Simulation summary

r²SCAN+U run on Co₂(OH)₃Cl (cobalt hydroxychloride) in No. 12 finished: E_f = -1.21 eV per atom
r²SCAN+rVV10 run on BaRuCl₆ in No. 15 finished: average vibrational frequency of the barium atoms = 81 cm⁻¹, average vibrational frequency of the ruthenium atoms = 192 cm⁻¹, average vibrational frequency of the chlorine atoms = 184 cm⁻¹
r²SCAN+U and HSE06 run on NiCr₃(PO₄)₄ in No. 6 (remark: signs depend on the cell's orientation) finished: piezoelectric charge coefficient d11 = 0.1 pC/N, piezoelectric charge coefficient d12 = 0.2 pC/N, piezoelectric charge coefficient d13 = 0.0 pC/N, piezoelectric charge coefficient d15 = 0.8 pC/N, piezoelectric charge coefficient d24 = -2.5 pC/N, piezoelectric charge coefficient d26 = 3.5 pC/N
r²SCAN+SOC run on ScCoC₂ in No. 129 (remark: The undoped crystal's own electrons and holes change the coefficient by 10 μV/K or more up to 10²⁰ per cm³ at 300 K, up to 10²¹ at 600 K and up to 10²¹ at 900 K, and the second set's often at heavier doping and lower temperature too. Those values, of which some even have their sign reversed, hang on the overlap, and on giving electrons and holes the same relaxation time. r2SCAN can close a real gap) finished: intrinsic Seebeck coefficient at 300 K = -9 uV/K, intrinsic Seebeck coefficient at 600 K = -13 uV/K, intrinsic Seebeck coefficient at 900 K = -14 uV/K
r²SCAN+U run on NiSeO4 in Cmcm finished: mean atomic volume = 11.7 Å3/atom [experiment: volume = 11.58 Å³/atom (diffraction)]
r2SCAN run on NaDyS2 in R-3m, at 300 K finished: intragrain lattice thermal conductivity along a for a grain size of 100 nm = 4.0 W/m·K, κL along b in a single 100 nm grain = 4.0 W/m·K, lattice thermal conductivity along the c axis within a single 100 nm grain = 1.1 W/m·K
r2SCAN run on laffittite (AgHgAsS₃) finished: average vibrational frequency of the silver atoms = 67 cm⁻¹, average vibrational frequency of the mercury atoms = 56 cm⁻¹, average vibrational frequency of the arsenic atoms = 169 cm⁻¹, average vibrational frequency of the sulfur atoms = 231 cm⁻¹
HSE06+SOC run on CuInTiS₄ in No. 74 finished: Seebeck coefficient along a at zero doping and T = 300 K = 262 uV/K, Seebeck coefficient along a at zero doping and T = 600 K = 15 uV/K, Seebeck coefficient along a at zero doping and T = 900 K = -49 uV/K, Seebeck coefficient along b at zero doping and T = 300 K = -760 uV/K, Seebeck coefficient along b at zero doping and T = 600 K = -256 uV/K, Seebeck coefficient along b at zero doping and T = 900 K = -100 uV/K
r2SCAN run on LaAl(BO3)2 in R-3 finished: phonon free energy at 50 K = 101 meV/atom, phonon free energy at 100 K = 99 meV/atom, phonon free energy at 200 K = 92 meV/atom, phonon free energy at 298 K = 80 meV/atom, phonon free energy at 600 K = 11 meV/atom, phonon free energy at 1000 K = -130 meV/atom
r²SCAN+rVV10 run on AgAuS₂ in No. 12 (remark: may be too low, without LO-TO splitting) finished: upper limit of the phonon spectrum = 343 cm⁻¹
r²SCAN+U run on TiVO₃ in No. 148 finished: average vibrational frequency of the titanium atoms = 306 cm⁻¹, average vibrational frequency of the vanadium atoms = 259 cm⁻¹, average vibrational frequency of the oxygen atoms = 441 cm⁻¹
r²SCAN+U run on MnCrV₄O₁₂ in No. 1 finished: mean on-site force constant Φii of Mn = 143 N/m, mean on-site force constant Φii of Cr = 284 N/m, mean on-site force constant Φii of V = 666 N/m, mean on-site force constant Φii of O = 230 N/m
r2SCAN run on GaAl₂N₃ in No. 8 finished: theoretical energy gap of the non-polar reference = 2.75 eV
r²SCAN+SOC run on C4H5AgN2 in P21/c, electrons finished: S (900 K, doping 1e+18 cm⁻³) = -778 uV/K, S (900 K, doping 1e+19 cm⁻³) = -580 uV/K, S (900 K, doping 1e+20 cm⁻³) = -381 uV/K, S (900 K, doping 1e+21 cm⁻³) = -179 uV/K
r2SCAN run on MgIn₂TiO₆ in No. 146 finished: strongest IR peak position = 407 cm⁻¹, highest infrared intensity among the vibrational modes = 2322 km/mol, sum of infrared (IR) band intensities = 9747 km/mol, maximum polar-mode LO frequency ωLO = 707 cm⁻¹
r²SCAN+U run on NbVO₄ in No. 14 finished: √⟨u²⟩ per Cartesian component for Nb at 0 K = 0.033 angstrom, √⟨u²⟩ per Cartesian component for V at 0 K = 0.038 angstrom, √⟨u²⟩ per Cartesian component for O at 0 K = 0.054 angstrom